r2SCAN+D3(BJ) predicts that hexagonal Al2B3N6Y (#187) (remark: doubtful) has a ΔHf of 0.3 eV atom⁻¹.

DFT-r2SCAN predicts that L10 FeNi ([001] axis strained uniaxially by +0.75%) has a net magnetic moment μ of 1.8 μB per atom. In the lab, unstrained Fe0.5Ni0.5 (alloy, Fm-3m) shows a saturation moment per atom of 1.56 μB (single crystal, 300 K, disordered, volume magnetization).

RPBE predicts that famatinite-type AsCu3Se4 (under biaxial strain of +2% in the (001) plane, other dimensions fixed) has a DOS within ~0.2 eV of EF of 0.382 states/eV per atom.

DFT-PBE predicts that Ga2Al2GeO8 (C2/m) (+1.2% uniaxial strain along [001]) has a longest center-to-vertex distance in the O coordination polyhedron of 1.968 Å and a mean transverse normal strain of -0.340 %.

MACE-MPA-0 (machine-learned potential) predicts that cubic Au7Mo (#229) has a ΔHf of 0.3 eV atom⁻¹.

PBE+D3(BJ) gives trigonal Li2CaSiO4 (lithium calcium orthosilicate) (#164) a ΔHf of -2.2 eV atom⁻¹.

DFT-PBEsol predicts that cubic TiV2 (#227) ([111] axis strained uniaxially by +1.5%) has a computed VBM–CBM gap of 0.0 eV.

DFT-PBE gives rhombohedral ordered Sn0.2Ge0.4Si0.4 (#160) a softest optical mode frequency at q = 0 (negative if unstable) of 43.08 1/cm.

PBEsol0 predicts that InAl3P4 (P3m1) (+3% biaxial strain in the (11-20) plane, other dimensions held) has a computed VBM–CBM gap of 2.6 eV.

DFT-HSE06 predicts that monoclinic SSeSn (#10) has a computed VBM–CBM gap of 1.5 eV. Measurements on SSeSn (alloy, P-3m1) find a band gap of 1.59 eV (nanostructure, diffuse reflectance).

DFT (LDA) predicts that trigonal ordered ZnS0.5Se0.5 (#156) ([11-20] axis strained uniaxially by -1%) has an elastic strain energy of 0.632 meV atom⁻¹ and an axial stress under uniaxial loading (tensile positive) of -0.950 GPa.

SevenNet-l3i5 (machine-learned potential) gives MnCdSb2S2 (Pm) a cell volume per atom of 22 Å³/atom.

BLYP predicts that rhombohedral SSe5Zn6 (#146) has an electron effective mass m* of 0.11 m_0.

GFN1-xTB (tight binding) predicts that monoclinic Se8TaTiZr2 (#12) (remark: doubtful: it relaxed to a cell whose proportions differ from the given one's by over 8%) has a DOS within ~0.4 eV of EF of 0.726 states/eV per atom, a G_Hill of 14.04 GPa and a Hill-averaged Young's modulus of 38.03 GPa.

DFT-r2SCAN gives monoclinic Ga2LaN12Sc8Y (#12) (remark: doubtful) a hole effective mass (harmonic mean over directions) of 0.490 m_0.

DFT (LDA) gives cubic ordered VNiSn0.25Si0.75 (#215) ([111] axis strained uniaxially by -2.4%) a computed VBM–CBM gap of 0.0 eV.